Calculated properties

Task: estimate the r2SCAN meta-GGA result for GaMo2C MAX phase.
Answer: a 3.063 angstrom, unit cell dimension c 13.07 angstrom, ρ 8.557 g/cm³, mean nearest-neighbor separation 2.275 angstrom, shortest Ga–neighbor distance in the first coordination shell 2.749 angstrom and longest center-to-vertex distance in the Ga coordination polyhedron 3.063 angstrom
Measurements on it find a = 3.01, c = 13.18 Å (powder) and a density of 8.79 g/cm³ (theoretical density from lattice parameters).

Task: estimate the DFT (PBEsol) result for tetragonal Co [#139].
Answer: mean nearest-neighbor separation 2.406 angstrom, a 2.845 angstrom, unit cell dimension c 2.640 angstrom and mean bond length between the Co site and its 14 nearest neighbours 2.565 angstrom
Experimentally, Co (bct (tetragonally distorted bcc), I4/mmm) has a = 2.87, c = 2.792 Å (pseudomorphic strained film on Fe(001), up to 15 A thick, quantitative LEED).

Task: estimate the PET-OMat-S (machine-learned potential) result for tetragonal Ga2Mn [#123].
Answer: incompressibility 99 GPa

Task: estimate the PET-MAD-S 1.6+D3(BJ) (machine-learned potential) result for CuIn3P2Te2 [P-4m2] (remark: without LO-TO splitting).
Answer: highest-frequency Γ mode without LO–TO splitting 310 cm^-1

Task: estimate the DFT-LDA result for monoclinic Ir2Mn [#12] (remark: not the ground state; doubtful).
Answer: volume 13 Å^3/atom

Task: estimate the PET-OMAD-S (machine-learned potential) result for YPb3 [Pm-3m].
Answer: volume 28 Å^3/atom
In the lab, YPb3 (Pm-3m) shows a volume of 28.05 Å³/atom (diffraction).

Q: What does DFT (PBEsol) give for tetragonal In2La2Ge2O [#139]?
A: The volume is 23 Å^3/atom.

Task: estimate the PBEsol+DMFT result for CuAl2-type FeGe2.
Answer: max. long-lived d moment (PM state) 0.937 Bohr magnetons, max. d-shell μ_inst 1.901 Bohr magnetons and QP mass enhancement 2.622

Q: What does r2SCAN meta-GGA give for orthorhombic In2Ce [#65]?
A: The ΔEf is -0.5 eV atom⁻¹.

Q: What does AM05 give for IrCu2Al4 [Cmmm]?
A: The D(E) averaged from about 0.2 eV below to about 0.2 eV above EF is 0.247 states/eV per atom.

Task: estimate the MS-PBEl result for tetragonal Al3Ni3PtCo [#99].
Answer: ΔEf -0.5 eV atom⁻¹

Task: estimate the DFT (PBEsol) result for monoclinic ScInGe2O7 [#12] (ordered, space group C2, 67% unlike pairs).
Answer: ΔEf -2.2 eV atom⁻¹

Task: estimate the r2SCAN meta-GGA result for Ti2GaC MAX phase [P63/mmc] (+2.4% uniaxial strain along [0001]).
Answer: mean lateral strain ε_lat -0.379 %

Task: estimate the DFT (PBEsol) result for tetragonal AuRhTa [#107] (-3.6% (001) biaxial strain, out-of-plane dimension fixed).
Answer: calculated E_gap 0.0 eV

Task: estimate the r2SCAN meta-GGA result for orthorhombic LaCa3Te4 [#65] (in the unit cell of Ca3LaSe4).
Answer: mean nearest-neighbor separation 2.960 angstrom and mean bond length between the Te site and its 6 nearest neighbours 2.992 angstrom

Task: estimate the r2SCAN meta-GGA result for orthorhombic ReTa3S6Se2 [#44] (ε_biax = -1.5% in the (010) plane).
Answer: calculated E_gap 0.0 eV